Calculated properties

At the PBEsol level, Ba2LaTaO6 in P4/mmm shows a formation energy of -2.9 eV/atom.
At the MACE-MPA-0 (machine-learned potential) level, CdMgGa4O8 in F-43m shows a longitudinal speed of sound in a polycrystal of 6.467 km/s, a transverse speed of sound in a polycrystal of 3.307 km/s and an elastic Debye temperature of 490.9 K.
At the r2SCAN level, monoclinic Cd4 Mg1 Te6 Zn1 in Cm (-0.5% (001) biaxial strain) shows a lattice constant a of 15.08 Å, a lattice constant b of 4.553 Å, a lattice constant c of 13.01 Å, a density of 5.362 g/cm³, a mean distance to the nearest neighbour of 2.763 Å and a shortest distance from Zn to its first shell of neighbours of 2.652 Å.
At the LDA level, trigonal Cu1 Ni2 Sn1 in P3m1 (remark: doubtful: it includes the strain energy of another functional's geometry) shows a formation energy of -0.1 eV/atom.
According to PET-OMAD-S (machine-learned potential), tetragonal Hf1 La1 Na1 O6 Sn1 in I-4 (+0.8% uniaxial strain parallel to [110]) has a volume of 13 Å³/atom.
According to PBE, orthorhombic ordered InP0.5As0.5 in Pmn2_1 (+1% uniaxial strain parallel to [100]) has a longest distance from In to its first shell of neighbours of 2.669 Å and a mean transverse strain of -0.297 %.
At the SevenNet-0 (machine-learned potential) level, cubic Co1 Hf1 Si1 in F-43m shows a shear modulus (Hill average) of 56.69 GPa, a Young's modulus (Hill average) of 152.8 GPa, an elastic constant C11 of 264.6 GPa, an elastic constant C12 of 118.4 GPa, an elastic constant C44 of 47.79 GPa and a Poisson's ratio (Hill average) of 0.348.
At the GW (G0W0@PBE) level, SrTiO3 in R3m shows a theoretical smallest direct gap of 3.858 eV. When SrTiO3 (cubic perovskite, Pm-3m) is measured, the smallest direct gap is 3.77 eV (single crystal, 300 K, spectroscopic ellipsometry).
According to PBEsol, tetragonal B2 Fe1 Mo2 in P4/mbm has a volume of 10 Å³/atom. As measured, B2 Fe1 Mo2 (P4/mbm) has a volume of 10.60 Å³/atom (diffraction).
According to PBEsol, rhombohedral Sb in R-3m (+1.5% uniaxial strain parallel to [0001]) (remark: doubtful: the k-mesh, or the interpolation on it, may be too coarse) has a density of states within about 0.2 eV of the Fermi level of 0.097 states/eV per atom.
At the SevenNet-l3i5 (machine-learned potential) level, monoclinic ordered W1.5Mo0.5IrCu in Pm (-3% (010) biaxial strain) shows an energy relative to the unstrained cell of 41.91 meV/atom and a mean in-plane stress, positive in tension of -16.48 GPa.
At the MACE-MPA-0 (machine-learned potential) level, 10H-ZnS in P63mc (-0.8% biaxial strain in the (0001) plane) shows a volume of 20 Å³/atom. Experimentally, unstrained ZnS (10-layer polytype, P63mc) has a volume of 19.76 Å³/atom (diffraction).
According to PET-OMAD-S (machine-learned potential), K3NaCu4Mo4N8 in I-4m2 (at 6 GPa) has a volume of 15 Å³/atom.
According to r2SCAN, rock-salt VN has a density of states within about 0.2 eV of the Fermi level of 0.821 states/eV per atom and a mean Fermi velocity of 4.392 10⁵ m/s.
At the PBE+D3(BJ) level, monoclinic As1 Br1 Zn2 in P2 shows a hole mass (harmonic mean over directions) of 0.271 m_e.
At the WC level, ZrWN2 in P-6m2 (at 7.5 GPa) shows a density of states within about 0.2 eV of the Fermi level of 0.246 states/eV per atom.
At the LDA level, tetragonal Ba1 Ge1 Ni2 Si1 in I4mm shows a formation energy of -0.5 eV/atom.
According to AM05, orthorhombic As2 Cl2 Na3 V1 in Fmm2 (P = 2 GPa) (remark: doubtful) has a mean electron effective mass of 2.47 m_e.
At the PBEsol level, cubic O4 Si1 Ti1 in F-43m shows a lowest optical phonon at the zone centre (negative if imaginary) of 18.78 cm⁻¹ and a mean electronic relative permittivity of 2.597.
According to PBEsol, trigonal Al1 As1 P1 Tl1 in P3m1 (at the lattice parameters of InAlPAs) has a shear modulus (Hill average) of 28.70 GPa, a Young's modulus (Hill average) of 75.95 GPa, an elastic constant C11 of 111.2 GPa, an elastic constant C12 of 54.72 GPa, an elastic constant C13 of 43.69 GPa and an elastic constant C33 of 138.4 GPa.
According to TPSS, rhombohedral C1 N3 Ti2 Zr2 in R-3m ((0001) plane strained biaxially by +1.5%, remaining dimensions unchanged) has a density of states within about 0.2 eV of the Fermi level of 0.353 states/eV per atom.
According to GW (G0W0@PBE), orthorhombic O3 Pb1 Sn1 in Amm2 (+2.25% (010) biaxial strain) has a theoretical smallest direct gap of 2.332 eV. When unstrained O3 Pb1 Sn1 (Fd-3m) is measured, the band gap is 2.8 eV (powder, UV-vis diffuse reflectance).
According to r2SCAN, defect chalcopyrite HgGa2Se4 (-3% (110) biaxial strain) has a lattice constant c of 10.52 Å, a density of 6.179 g/cm³, a mean distance to the nearest neighbour of 2.439 Å, a shortest distance from Ga to its first shell of neighbours of 2.397 Å, a longest distance from Ga to its first shell of neighbours of 2.419 Å and a strain normal to the (110) plane of 2.284 %. In the lab, unstrained HgGa2Se4 (defect chalcopyrite, I-4) shows a = 5.715, c = 10.78 Å (298 K) and a density of 6.18 g/cm³.
According to LDA, trigonal C4 Si2 Ta1 Ti5 in P-3m1 (+2.25% shear, axes [1-100] and [11-20]) has a density of states within about 0.4 eV of the Fermi level of 0.307 states/eV per atom, an energy relative to the unstrained cell of 2.670 meV/atom and a shear stress of 3.265 GPa.